Crystal & Space group & Case & Functional & Remark & Highest-frequency Γ mode without LO–TO splitting [cm-1] & experimental value \\
\hline
orthorhombic Ga3AlPSb3 & Amm2, orthorhombic & on the lattice of Ga3AlPAs3 & PET-OMat-S (machine-learned potential) & without LO-TO splitting & 426 & - \\
monoclinic PbMgZn2Se2Te2 & Cm, monoclinic & on the lattice of PbZn2CdSe2Te2 & GGA-PBEsol & without LO-TO splitting & 242 & - \\
rhombohedral HfTeCl2 & R3m, rhombohedral & - & PBEsol+D3(BJ)+SOC & without LO-TO splitting & 350 & - \\
rhombohedral ordered Hg0.75Zn0.25Se & R3m, rhombohedral & +2% biaxial strain in the (11-20) plane & GGA-PBEsol & without LO-TO splitting & 204 & - \\
hexagonal RbYS2 & P63/mmc, hexagonal & +1.5% biaxial strain in the (10-10) plane & GGA-PBEsol & without LO-TO splitting & 303 & - \\
cubic LiBC4As4 & P-43m, cubic & - & r²SCAN & without LO-TO splitting & 1350 & - \\
orthorhombic YNi4Sn & Cmmm, orthorhombic & - & HSE & without LO-TO splitting & 310 & - \\
orthorhombic Ga2AlN2P & Imm2, orthorhombic & +1.5% biaxial strain in the (100) plane & GGA-PBEsol & without LO-TO splitting & 618 & - \\
TaNi5 & P-62m & -3% uniaxial strain along [0001] & MACE-MPA-0 (machine-learned potential) & without LO-TO splitting & 288 & - \\
Ni3S2 & R32 & - & HISS & without LO-TO splitting & 365 & highest zone-centre phonon 351 cm⁻¹ (Raman) \\
orthorhombic Lu2ZnSb & Amm2, orthorhombic & - & GGA-PBEsol & without LO-TO splitting & 178 & - \\
Ba4PI4Br & C2/m & -1.6% biaxial strain in the (100) plane & r²SCAN & without LO-TO splitting & 202 & - \\
rhombohedral ordered Hg0.4Cd0.6S & R3m, rhombohedral & - & GGA-PBEsol & without LO-TO splitting & 290 & - \\
TlSe-type In0.5Ga0.5Te & I4/mcm, tetragonal & +2% biaxial strain in the (110) plane, other dimensions held & PET-MAD-S 1.6 (machine-learned potential) & without LO-TO splitting & 225 & - \\
monoclinic Au2Te2Se & C2/m, monoclinic & - & GGA-PBEsol & without LO-TO splitting & 129 & - \\
Cs2MgH4 & I4/mmm & - & GGA-PBEsol & without LO-TO splitting & 1029 & - \\